First-principles data

Formula, Symmetry, Theory, Calculated band gap [eV], measured
Ba₃BiFe₂O₉, P3̄m1, DFT-HSE06, 0.00, -
ScInSe3, Cmc21, GW (G0W0 from r2SCAN), 1.71, -
C₁₄H₁₀ClN₃Pt, C2/c, DFT-HSE06, 2.61, -
Cs₂F₇Hg₂, P1̄, DFT-HSE06, 0.71, -
CaC, P4/mmm, DFT-HSE06, 0.00, -
CoHfRuSc, F4̄3m, DFT-r2SCAN, 0.00, -
AcMoO₈P₂, P3̄, DFT-HSE06, 3.97, -
ordered Ni₃Sn₀.₅Si₀.₅, P4/mmm, DFT-HSE06, 0.00, -
IrO₃Sr, C2/c, DFT-HSE06, 0.43, "IrO3Sr (Pnma): band gap 0 eV (a metal, no gap)"
LiS₄ScU, Imma, DFT-HSE06, 1.98, -
CaZn2(O2)(PO4)2, Pbcn, DFT-HSE06, 3.43, -
Ca₅N₅Nb, Cm, DFT-HSE06, 1.55, -
AlNbV₂, P4/mmm, DFT-HSE06, 0.00, -
KMgTiBr6, Cc, r2SCAN+U+rVV10, 1.71, -
HfRh2Pt, P4/mmm, DFT-r2SCAN, 0.00, -
EuSc₂Se₄, Pnma, DFT-HSE06, 1.48, -
AgCs₂O₇P₂, Cc, DFT-HSE06, 2.14, -
CsLi2Br2Cl, Cmcm, DFT-HSE06, 6.05, -
Br₄KTi, P1̄, DFT-HSE06, 2.86, -
Cs2SnSeS2, C2/m, DFT-HSE06, 3.10, -
Sr2GaSbSe5, Cmc21, DFT-HSE06, 1.34, -
Ag₂F₆Mn, P4₂/mnm, r2SCAN+U, 1.32, -
CmS₂Br₂, C2/m, DFT-HSE06, 2.27, -
F₅Mn₆O₇, C2, DFT-HSE06, 2.49, -
CuSnAs, P3m1, DFT-HSE06, 0.00, -
Cl₆IrNaRb, P312, DFT-HSE06, 1.41, -
LiBa2GeH, P21/m, DFT-HSE06, 0.68, -
In₄O₉Ra₃, R3̄m, DFT-HSE06, 2.77, -
La3ScAu2, Ibam, DFT-r2SCAN, 0.00, -
Cl₄GaSb₂Te₂, P1̄, r2SCAN+rVV10, 0.81, -
BaO₈SnV₂, C2/m, DFT-HSE06, 4.84, -
tetragonal scheelite BiO₄V, I4₁/a, DFT-HSE06, 3.29, -